Computed values

| Compound | Symmetry | Case | Method | Result | expt. |
|---|---|---|---|---|---|
| Ba₂ZrNbO₆ | P4/mmm | relaxed from P4/mmm | DFT-PBE | electronic density of states near the Fermi level (within about 0.2 eV) 0.234 states/eV per atom | - |
| CoPtSi₂ | P2₁ | under biaxial strain of -1% in the (001) plane | DFT-PBE | cell length a 4.541 angstrom; lattice parameter b 4.629 angstrom; lattice constant c 4.877 angstrom; D_calc 10.05 g/cm³; ⟨dNN⟩ 2.361 angstrom; smallest first-neighbour distance of platinum 2.432 angstrom | - |
| PtS₂ | - | 2D slab | DFT-HSE06 | calculated E_gap 2.62 eV | - |
| PbSb2O6-type SrSb₂O₆ | - | -3% uniaxial deformation along [0001], cell otherwise fixed | HSE06@PBE | calculated E_gap 4.73 eV | unstrained SrSb2O6 (P-31m): band gap = 5.0 eV (powder, optical) |
| Ti₂NbVSi₄ | Pmmm | - | PBE+SOC | calculated E_gap 0.00 eV | - |
| MgZnO₂ | P3m1 | uniaxial [0001] strain of -3% | PBE+D3(BJ) | calculated E_gap 1.87 eV | MgZnO2 (alloy, P63mc): band gap = 4.5 eV (film) |
| AlB2-type VB₂ | P6/mmm | - | WC | electronic density of states near the Fermi level (within about 0.2 eV) 0.411 states/eV per atom; ⟨vF⟩ 4.833 10⁵ m/s | - |
| SiGa | Fm3̄m | - | DFT-r2SCAN | electronic density of states near the Fermi level (within about 0.2 eV) 0.398 states/eV per atom; ⟨vF⟩ 14.15 10⁵ m/s; total energy with respect to the I4̄m2 structure 19.86 meV per atom | - |
| CdSnO₂ | Imma | - | DFT-r2SCAN | average electron effective mass 0.82 m₀ | - |
| LaCeO3 | P3m1 | +0.8% biaxial strain in the (0001) plane | CHGNet 0.3.0 (machine-learned potential) | total energy per atom referenced to zero strain 1.093 meV per atom; mean biaxial stress (tension positive) 1.299 GPa | - |
| HgAsSe₂ | R3̄m | - | DFT-PBE | electronic density of states near the Fermi level (within about 0.2 eV) 0.484 states/eV per atom; ⟨vF⟩ 6.988 10⁵ m/s | - |
| anatase-type ZrO₂ | - | - | DFT-r2SCAN | Hill-averaged shear modulus GH 38.30 GPa; Young's modulus E in the Hill approximation 107.5 GPa; total energy with respect to the P21/c structure 48.06 meV per atom; Poisson's ratio from the Hill-averaged bulk and shear moduli 0.404; longitudinal wave velocity of the polycrystalline aggregate 7.061 km s⁻¹ | ZrO2 (monoclinic, P21/c): shear modulus = 96.5 GPa; ZrO2 (phase not stated): Young's modulus = 200 GPa (structural ceramic), Poisson's ratio = 0.3 (commercial gauge block ceramic), longitudinal speed of sound = 7020 m/s, or 7.02 km/s (ceramic, sample density 5.70 g/cm3) |